Computed values

PBEsol predicts that germanium replacing phosphorus in cubic Al$_4$P$_3$N in P-43m, no. 215 (1 out of 12) (remark: doubtful: the moment doesn't fit the electron count, so bands are partly filled on this k-mesh) has a net spin magnetisation per cell of 0.870 μ_B and a largest on-site spin moment of 0.210 μ_B. r2SCAN predicts that a (11-20)-oriented trigonal PtAuSn$_2$ surface in P-3m1, no. 164 (8.6-Å-thick slab) has an electronic density of states near the Fermi level (within about 0.2 eV) of 0.592 states/eV per atom. RPBE predicts that a (100) surface slab of Ti$_2$Mo$_3$ (around 13 Å thick, {211} surface in the parent cubic setting, substitutional Nb on the outermost Ti sites) has a work function φ of 3.50 eV. PBE gives orthorhombic Fe$_3$NiSi$_2$ in Amm2, no. 38 (remark: doubtful: it includes the strain energy of another functional's geometry) an energy relative to the composition-weighted average of Fe$_2$Si and Ni$_2$Si in their I4/mmm forms of 31.28 meV per atom. r2SCAN predicts that niobium replacing molybdenum (site 1 of 3) in hexagonal TiMoN$_2$ in P-6, no. 174 (Nb doping level: 16.7%) has an electronic density of states near the Fermi level (within about 0.4 eV) of 0.159 states/eV per atom. HSE06 gives P substituting for S in beta-NaS in P63/mmc (under +1% of biaxial strain in the (0001) plane, 1 in 16) a theoretical largest eigenvalue gap in the neighborhood of the Fermi level of 1.314 eV, a theoretical HOMO-LUMO energy gap ΔE$_{HL}$ of 0.000 eV, a net spin magnetisation per cell of 1 μ_B and a largest on-site spin moment of 0.282 μ_B. AM05 predicts that tetragonal Ag$_3$In$_2$Sn in P4/mmm, no. 123 has an electronic density of states near the Fermi level (within about 0.4 eV) of 0.366 states/eV per atom. LDA predicts that a (11-20)-oriented PdCoO$_2$ delafossite surface (5.6-Å-thick slab) has an electronic density of states near the Fermi level (within about 0.2 eV) of 0.760 states/eV per atom. PBE gives the (11-20) facet of trigonal silver aluminum telluride (AgAlTe$_2$) in P3m1, no. 156 (8.8-Å-thick slab) an electron affinity χ of 4.05 eV. PBE+D3(BJ) predicts that hexagonal tungsten disulfide (WS$_2$) in P6$_3$/mmc, no. 194 has an average electron effective mass of 0.50 m_0. r2SCAN predicts that a neutral sulfur-site vacancy (site 3 of 5) in monoclinic ordered HfSnS$_{3.5}$Te$_{0.5}$ in Cm, no. 8 (24-atom supercell) has an average outward breathing displacement of the defect's nearest neighbours of 0.114 Å and a largest host-atom relaxation distance of 0.493 Å. revPBE+D3(BJ) gives a (110)-oriented rock-salt rubidium hydride surface in Fm-3m, no. 225 (8.4-Å-thick slab) a surface energy γ of 0.40 J m⁻². PBEsol gives rhombohedral AlBNSb in R3m, no. 160 a volume per atom of 14.4 A^3/atom. PBEsol predicts that the neutral lead self-interstitial in trigonal Pb$_2$CdS$_2$Se in P-3m1, no. 164 (24-atom supercell) has a largest host-atom relaxation distance of 2.297 Å. PBE+D3(BJ) predicts that a sheet of ZrPtSe4 in P2/m (2 layers) (remark: doubtful: the cells may differ in a second way, such as a distortion that only some of them made, so their differences needn't come from the stated change) has a theoretical band-gap energy of 0.53 eV. r2SCAN gives a (10-10)-oriented β-tin nitride surface (7.6-Å-thick slab) a mean nearest-neighbour (NN) spacing of 2.009 Å, an extent of the slab's atomic coordinates along the surface normal of 7.793 Å and a separation of the closest pair of atoms of 1.961 Å. PBEsol gives a (001)-oriented orthorhombic LaTiGe$_2$ surface in Cmcm, no. 63 (8.3-Å-thick slab) a mean nearest-neighbour (NN) spacing of 2.692 Å, an extent of the slab's atomic coordinates along the surface normal of 6.564 Å and a separation of the closest pair of atoms of 2.491 Å. LAK predicts that a neutral carbon-site vacancy (site 1 of 3) in orthorhombic ordered Ta$_{0.75}$Nb$_{0.25}$C in Pmmm, no. 47 (32-atom supercell) has an electronic density of states near the Fermi level (within about 0.4 eV) of 0.310 states/eV per atom. PBEsol gives tetragonal AgCuO in P4$_3$22, no. 95 a unit-cell edge length a of 4.398 Å, a lattice constant c of 9.298 Å, a theoretical density of 6.923 g/cm³, a mean nearest-neighbour (NN) spacing of 1.898 Å and a separation of the closest pair of atoms of 1.806 Å. PBEsol predicts that a (001)-oriented monoclinic IrCo surface in C2/m, no. 12 (12.9-Å-thick slab) has an electronic density of states near the Fermi level (within about 0.2 eV) of 1.482 states/eV per atom, a degree of spin polarisation around E$_F$ of -15.99 % and a largest on-site spin moment of 1.483 μ_B. PBE gives YAu4Ag in F-43m an electronic density of states near the Fermi level (within about 0.4 eV) of 0.472 states/eV per atom. PBEsol gives the (010) surface of La2HgPbSi2 in Imm2, orthorhombic (6.8 Å thick film) a work function φ of 3.21 eV. PET-OMat-S (machine-learned potential) gives orthorhombic ordered TaW$_{0.5}$Mo$_{0.5}$Si$_4$ in Cmm2, no. 35 a formation enthalpy of -0.40 eV per atom. HSE06 gives rhombohedral WSSe in R3m, no. 160 a theoretical smallest valence-to-conduction band gap at the same k-point of 2.282 eV. As measured, WSSe (alloy, P63/mmc) has an optical gap of 1.77 eV (1 layer, micro-photoluminescence peak). MS2 predicts that the neutral oxygen self-interstitial in cubic potassium molybdate (K$_2$MoO$_4$) in Fd-3m, no. 227 (28-atom supercell) has a theoretical largest eigenvalue gap in the neighborhood of the Fermi level of 3.474 eV and a theoretical HOMO-LUMO energy gap ΔE$_{HL}$ of 3.474 eV. PET-MAD-S 1.6 (machine-learned potential) predicts that monoclinic Pb$_3$S$_2$Se in C2/m, no. 12 (remark: without LO-TO splitting) has a highest optical phonon frequency at Γ of 218 cm^-1. TPSS gives cubic Hf$_6$ZrInN$_8$ in Fm-3m, no. 225 (remark: doubtful: it includes the strain energy of another functional's geometry) an energy relative to the composition-weighted average of Hf$_3$ZrN$_4$ and Hf$_3$InN$_4$ in their Pm-3m forms of 26.75 meV per atom. PBE predicts that a (11-20)-oriented trigonal Rb$_2$PtC$_2$ surface in P-3m1, no. 164 (11.0-Å-thick slab) has an electron affinity χ of 1.34 eV. HSE06 predicts that N substituting for O in TiO2 in P6222 (16.7% N) has a theoretical largest eigenvalue gap in the neighborhood of the Fermi level of 1.747 eV, a theoretical HOMO-LUMO energy gap ΔE$_{HL}$ of 1.527 eV, a net spin magnetisation per cell of 1 μ_B and a largest on-site spin moment of 0.572 μ_B. Experiment gives undoped TiO2 (phase not stated) a band gap of 3.0 eV (298 K). PET-OMAD-S (machine-learned potential) predicts that Ta2NbGe6 in C222 has an incompressibility of 155 GPa. PBEsol predicts that B substituting for C in Si3C in R3m (6.25% B) has an electronic density of states near the Fermi level (within about 0.4 eV) of 0.206 states/eV per atom. HSE06@PBE gives a (11-20)-oriented rhombohedral ordered Mg$_{0.5}$Zn$_{0.5}$O surface in R-3m, no. 166 (9.0-Å-thick slab) a theoretical band-gap energy of 2.86 eV. Experimentally, Mg0.5Zn0.5O (alloy) has a band gap of 4.5 eV (film).